compound	space group	system	functional	remark	result	experimental value
ordered ReS1.5Te0.5	Pm, monoclinic	-	optB88-vdW	doubtful: it includes the strain energy of another functional's geometry	formation energy -0.34 eV per atom	-
Au3Al2GaSe6	C2/m, monoclinic	-	r²SCAN	doubtful: the cells may differ in a second way, such as a distortion that only some of them made, so their differences needn't come from the stated change	mixing enthalpy with respect to R-3m AuAlSe2 and R-3m AuGaSe2 0.852 meV atom⁻¹	-
Heusler MnCo2Si	Fm-3m	-	GGA-PBEsol	-	electronic density of states near the Fermi level (within about 0.2 eV) 0.305 states/eV per atom; average v_F 5.076 10⁵ m/s; spin polarization near E_F 98.38 %; largest atomic spin magnetic moment 2.912 Bohr magnetons	ordered moment = 3.6 μB (L21, for Mn)
Rh3PtAl4	Pmmm, orthorhombic	-	HSE06	-	electronic density of states near the Fermi level (within about 0.2 eV) 0.214 states/eV per atom	-
Co3NiSi8	Pm-3m, cubic	+4.5% biaxial strain parallel to (110)	GFN1-xTB (tight binding)	-	strain energy per atom 24.33 meV atom⁻¹; average in-plane stress (σ_xx + σ_yy)/2 (tensile > 0) 5.987 GPa	-
HfCuIn	P63/mmc, hexagonal	-	MACE-MPA-0 (machine-learned potential)	-	formation energy -0.14 eV per atom	-
SrMnSn	P4/nmm, tetragonal	at the lattice parameters of BaMnSn	r2SCAN+rVV10	-	mean distance to the closest neighbouring atom 3.100 Å; mean Sr-site bond distance (CN = 8) 3.502 Å	-
KCa2Cd2As3	R-3m	-	SevenNet-l3i5 (machine-learned potential)	-	bulk modulus B_0 27 GPa	-
V2B3	Cmcm, orthorhombic	+1% biaxial strain parallel to (001)	GGA-PBEsol	-	V/N 8.3 Å^3/atom	unstrained V2B3 (Cmcm): volume = 8.41 Å³/atom (diffraction)
ScC2	P6/mmm, hexagonal	-	MS0	-	V/N 8.5 Å^3/atom	-
GaVO4	Cmcm, orthorhombic	-	TASK	-	hole effective mass m_h* harmonically averaged over directions 1.847 mₑ	-
CuHgGaTe3	Cm, monoclinic	-	vdW-DF-cx	-	V/N 30.3 Å^3/atom	-
Ag2GeSTe2	P3m1, trigonal	-	r2SCAN+SOC	-	formation energy -0.03 eV per atom	-
SnSb2Te4	R-3m	-	N12-SX	-	calculated minimum direct band gap 0.500 eV	-
Sc3GaC	P63/mmc	on the lattice of Sc3GaO	SOGGA	doubtful	electronic density of states near the Fermi level (within about 0.2 eV) 0.391 states/eV per atom	-
Zr5Mo	Cmmm	-	BEEF-vdW	-	V/N 21.9 Å^3/atom	-
BeZn4S5	R3m	-	HSE06	doubtful: it includes the strain energy of another functional's geometry	formation energy -0.95 eV per atom	-
Pd5GeP	P4/mmm, tetragonal	-	HSE06	-	formation energy -0.62 eV per atom	-
ScAuAg2	I4/mmm, tetragonal	-	PET-OMat-S (machine-learned potential)	-	arithmetic mean of the Voigt and Reuss shear moduli 32.68 GPa; Young's modulus (Voigt–Reuss–Hill average) 87.74 GPa; elastic constant C11 122.1 GPa; elastic constant C12 92.89 GPa; elastic constant C13 71.93 GPa; elastic constant C33 119.7 GPa	-
AgIn2BiI6	R3, rhombohedral	-	PET-MAD-S 1.6 (machine-learned potential)	-	lowest q = 0 optical phonon frequency ν_opt (minus sign if imaginary) 29.42 cm^-1	-
InRh2NiC	P4/mmm	-	MACE-MPA-0 (machine-learned potential)	-	formation energy -0.13 eV per atom	-
Mg4RhNi	I422, tetragonal	-	PET-OMat-S (machine-learned potential)	-	lowest q = 0 optical phonon frequency ν_opt (minus sign if imaginary) 65.32 cm^-1	-
Au2CdSiSeS2Te	Cm, monoclinic	-	GGA-PBEsol	doubtful: it relaxed to a cell whose proportions differ from the given one's by over 8%	bulk modulus B_0 43 GPa	-
Ca5As8	C2/m, monoclinic	-	LDA	-	effective mass of electrons 0.35 mₑ	-
Cu4Si	I4/m, tetragonal	-	GGA-PBEsol	-	bulk modulus B_0 168 GPa	-
MoPt2	Immm	-0.5% uniaxial strain along [100]	GGA-PBEsol	-	calculated energy gap 0.00 eV	-
FeCd2Ag	P4/mmm	-	PBEsol+SOC	-	electronic density of states near the Fermi level (within about 0.2 eV) 0.603 states/eV per atom; largest atomic spin magnetic moment 2.538 Bohr magnetons; maximum absolute m_orb over all atomic sites 0.082 Bohr magnetons	-
FeCo3Ni2	P2/m, monoclinic	-	GGA-PBEsol	-	bulk modulus B_0 229 GPa	-
ordered HfSn0.5Ge0.5O4	Cmmm, orthorhombic	-	PET-MAD-S 1.6 (machine-learned potential)	-	arithmetic mean of the Voigt and Reuss shear moduli 112.2 GPa; Young's modulus (Voigt–Reuss–Hill average) 288.3 GPa; Poisson's ratio (Hill) 0.285; longitudinal wave speed c_L in a polycrystal 6.803 km s⁻¹; aggregate shear-wave velocity V_S 3.728 km s⁻¹; θ_D from elastic constants 546.7 K	-
ordered CoPSe0.25S0.75	R3, rhombohedral	-1.2% biaxial strain parallel to (10-10)	evGW0@r2SCAN	-	calculated energy gap 1.80 eV	-
MgCaAuAg	F-43m, cubic	-	r2SCAN+SOC	-	formation energy -0.47 eV per atom	-
LaAuO	P4/nmm, tetragonal	-	LDA	-	V/N 19.3 Å^3/atom	-